At the r2SCAN meta-GGA level, orthorhombic CaTi₂O₄ [Cmcm, No. 63] (remark: the magnetic order is undecided) shows a largest atomic moment of 0.08 μB, a magnetisation of 0.00 T, a size of the spin polarisation at Fermi level of 0.00 % and a lead of parallel spins over the best other order of -2 meV per magnetic atom.

According to r2SCAN meta-GGA, trigonal Mg₈Hg₄Ti₈O₁₁ [P-3m1, No. 164] (remark: the magnetic order is undecided) has a largest atomic moment of 0.62 μB, a magnetisation of 0.05 T, a size of the spin polarisation at Fermi level of 19 % and a lead of parallel spins over the best other order of 0.0 meV per magnetic atom.

At the r2SCAN+U level, Li4Mn2TiSnO8 [P2221] shows a largest atomic moment of 4.19 μB, a magnetisation of 0.00 T and a lead of parallel spins over the best other order of -32 meV per magnetic atom.

At the r2SCAN+U level, double perovskite Ba₂NiMoO₆ [Fm-3m, No. 225] shows a largest atomic moment of 1.72 μB, a magnetisation of 0.00 T and a lead of parallel spins over the best other order of -14 meV per magnetic atom. In experiments on Ba2NiMoO6 (Fm-3m), the ordered moment is 2.04 μB (for Ni, neutron powder diffraction).

At the r2SCAN meta-GGA level, rhombohedral Eu₂Co₁₇ [R-3m, No. 166] shows a largest atomic moment of 6.76 μB, a magnetisation of 0.75 T, a size of the spin polarisation at Fermi level of 70 % and a lead of parallel spins over the best other order of -59 meV per magnetic atom.

According to r2SCAN meta-GGA, Mn3FeCo4 [R-3m] has a largest atomic moment of 3.05 μB, a magnetisation of 2.18 T, a size of the spin polarisation at Fermi level of 80 % and a lead of parallel spins over the best other order of 102 meV per magnetic atom.

At the r2SCAN meta-GGA level, orthorhombic UHf₃C₄ [Pmmm, No. 47] shows a largest atomic moment of 0.54 μB, a magnetisation of 0.00 T, a size of the spin polarisation at Fermi level of 0.00 % and a lead of parallel spins over the best other order of -11 meV per magnetic atom.

According to r2SCAN meta-GGA, tetragonal Ag₂TiAl [P4mm, No. 99] (remark: the magnetic order is undecided) has a largest atomic moment of 0.71 μB, a magnetisation of 0.00 T, a size of the spin polarisation at Fermi level of 0.00 % and a lead of parallel spins over the best other order of -2 meV per magnetic atom.

According to r2SCAN0, triclinic Er₈BeAl₇O₂₄ [P1, No. 1] (remark: 4f moments left out; the magnetic order is undecided) has a largest atomic moment of 0.69 μB and a magnetisation of 0.00 T.

At the r2SCAN meta-GGA level, MnAs2O6 [P-31m] shows a largest atomic moment of 4.30 μB, a magnetisation of 0.00 T and a lead of parallel spins over the best other order of -8 meV per magnetic atom.

According to r2SCAN meta-GGA, cubic Fe₁₃Si₃ [Pm-3m, No. 221] has a largest atomic moment of 2.85 μB, a magnetisation of 2.00 T, a size of the spin polarisation at Fermi level of 51 % and a lead of parallel spins over the best other order of 95 meV per magnetic atom.

According to r2SCAN meta-GGA, Cu6NbO8 [I422] has a largest atomic moment of 0.45 μB, a magnetisation of 0.00 T, a size of the spin polarisation at Fermi level of 0.00 % and a lead of parallel spins over the best other order of -40 meV per magnetic atom.

According to r2SCAN meta-GGA, monoclinic Ba₁₅EuSc₁₆O₄₀ [Pm, No. 6] (remark: the magnetic order is undecided) has a largest atomic moment of 6.66 μB, a magnetisation of 0.07 T and a lead of parallel spins over the best other order of 0.0 meV per magnetic atom.

According to r2SCAN meta-GGA, triclinic Sr₈Ca₇CuO₁₆ [P1, No. 1] (remark: the magnetic order is undecided) has a largest atomic moment of 0.59 μB, a magnetisation of 0.02 T and a lead of parallel spins over the best other order of 0.0 meV per magnetic atom.

At the r2SCAN meta-GGA level, orthorhombic MnTaW₆Se₁₆ [Amm2, No. 38] shows a largest atomic moment of 2.30 μB, a magnetisation of 0.00 T and a lead of parallel spins over the best other order of -57 meV per magnetic atom.

According to r2SCAN meta-GGA, trigonal Sc₃Ti₆C₈ [P-31m, No. 162] (remark: the magnetic order is undecided) has a largest atomic moment of 0.10 μB, a magnetisation of 0.05 T and a size of the spin polarisation at Fermi level of 0.00 %.